DFT results

compound, space group, case, lab value, functional, calculated energy gap [eV]
(112̄0) NbWCN surface, P3m1, slab thickness = 4.4 Å, -, DFT-PBE, 0.00
Bi3SbTe6, Pm, "sheet, 2 layers", -, PBE+D3(BJ), 0.50
Ni-Pt compound NiPt, -, "(100) thin film, roughly 9 Å in thickness, corresponding to a {111} face of the cubic parent", -, BLYP, 0.00
zinc gallium sulfide ZnGa₂S₄, -, "(101) thin film, around 9 Å in thickness, indices relative to the ordered structure's axes, outermost S exchanged for O", -, HSE06@PBE, 3.75
YOCl, P4/nmm, "(101) surface, 13.2 Å film", -, HSE06@PBE, 5.73
chalcopyrite CuAlSe₂, -, -, band gap 2.67 eV (direct), hybrid DFT (HSE06), 2.11
ferroelectric LiTaO3, R3c, "(11-20) surface, 10.3 Å film", bulk LiTaO3 (R3c): band gap 4.5 eV (UV absorption edge), DFT-PBE, 3.55
Cs2KRbS6, Cm, "(010) surface, 7.6 Å film", -, DFT-PBEsol, 1.67